1. Cu6Ru6Nb3Ir (P3m1): r2SCAN meta-GGA volumetric mass density 10.95 g/cm3, average nearest-neighbor distance 2.562 Å, a-axis lattice constant 5.479 Å, unit-cell edge length c 8.507 Å, average nearest-neighbor distance around Ir (CN = 12) 2.710 Å, average nearest-neighbor distance around Nb (CN = 12) 2.713 Å
2. Sr4RuGaO8 (Cmmm): HSE06 hybrid DFT (remark: not the ground state; doubtful) theoretical widest band gap in the vicinity of the Fermi level 2.251 eV
3. Co₃Fe₂ (R-3m), (0001) surface plane, 10.1 Å slab: DFT (PBEsol) (remark: not the ground state) workfunction 5.25 eV
4. In₂MoSbO₈ (Cmmm), neutral vacancy on the oxygen sublattice (V_O) (next to 2 In and 1 Sb), 24-atom simulation cell, with respect to the elemental phases: DFT (PBEsol) (remark: not the ground state) energy of formation 2.89 eV
5. Zn₃YCa₂, (110)-oriented film, around 8 angstroms thick, outermost calcium swapped out for strontium: DFT (PBEsol) electronic density of states near the Fermi level (within about 0.2 eV) 0.991 states/eV per atom
6. In₄Na₄AsP₃ (P1): HSE06 hybrid DFT enthalpy of formation -0.40 eV/atom
7. MnTi₂CrZr₂ (Cmcm): TM electronic density of states near the Fermi level (within about 0.4 eV) 1.091 states/eV per atom
8. Ni₅AsTe₂ (I4/mmm), isolated sheet, 2-layer-thick film: r²SCAN+D3(BJ) cleavage energy 0.59 J/m²
9. Ag₃AsO₄ (R3c): r2SCAN meta-GGA median optical transition energy 6.292 eV
10. GaIn₅N₅Sb (P3m1), neutral vacancy on the nitrogen sublattice (V_N) (site 2 of 5), 36-atom simulation cell, with respect to the elemental phases: mBEEF (remark: doubtful: it includes the strain energy of another functional's geometry) energy of formation 1.66 eV
11. IrCr₄Mo (F-43m), substitutional silver on the iridium site (Ag_Ir), 1 out of 4: DFT (PBEsol) electronic density of states near the Fermi level (within about 0.4 eV) 0.936 states/eV per atom
12. IrMoV₁₄ (P4/mmm), neutral vacancy on the vanadium sublattice (v_V) (site 5 of 5), 32-site supercell: r2SCAN meta-GGA electronic density of states near the Fermi level (within about 0.4 eV) 1.238 states/eV per atom
13. VLi₃OF₅ (P1), neutral vacancy on the lithium sublattice (v_Li) (site 2 of 3), 30-site supercell: MS-B86bl theoretical widest band gap in the vicinity of the Fermi level 2.568 eV, theoretical HOMO-LUMO gap 0.000 eV
14. Pd₅YCaSi₂ (P4/mmm), neutral native palladium interstitial (Pdᵢ), 36-site supercell: HISS electronic density of states near the Fermi level (within about 0.4 eV) 0.313 states/eV per atom
15. FeZr₃Hf₃Se₂ (P31m): r²SCAN+rVV10 electronic density of states near the Fermi level (within about 0.4 eV) 0.625 states/eV per atom
16. hexagonal MgB₂, (10-11) surface plane, 12.7 Å slab: r2SCAN meta-GGA E_surf 1.90 J/m²
17. Cr₂CdS₄ (I4₁/amd): r²SCAN+rVV10 largest single-site spin moment (m_max) 3.071 Bohr magnetons [experiment: Cr2CdS4 (normal cubic spinel, Fd-3m): ordered moment = 3 μB (single crystal, for Cr, 2 K, SQUID magnetometry)]
18. Co6Fe3AlIn2 (Immm): DFT (PBEsol) magnetic moment 1.26 Bohr magnetons per atom
19. TiTa2Nb2 (C2/m), (100) surface, 13.4 Å film: HISS electronic density of states near the Fermi level (within about 0.2 eV) 0.862 states/eV per atom
20. Hf6PdIn2 (P-62m), neutral Hf-on-In antisite, 27-atom cell: HSE12s electronic density of states near the Fermi level (within about 0.4 eV) 0.689 states/eV per atom
21. MgHfBi (P4/nmm), (100) surface, 6.5 Å film: r2SCAN meta-GGA E_surf 1.14 J/m²
22. CuAl₂ (P2₁/m): r2SCAN meta-GGA electronic density of states near the Fermi level (within about 0.2 eV) 0.280 states/eV per atom
23. ZrNb2Si2C5 (P3m1), P substituting for C (next to 3 Nb and 1 Si), 1 in 20: r2SCAN meta-GGA a-axis lattice constant 3.306 Å, unit-cell edge length c 14.10 Å, average bond length at the dopant site (4 nearest neighbors) 2.349 Å, change in cell volume per atom 2.227 %
24. Ti₂Hf₂C₃N (R-3m), (11-20) surface plane, 7.9 Å slab: HSE06 hybrid DFT (remark: doubtful: it includes the strain energy of another functional's geometry) E_surf 3.43 J/m²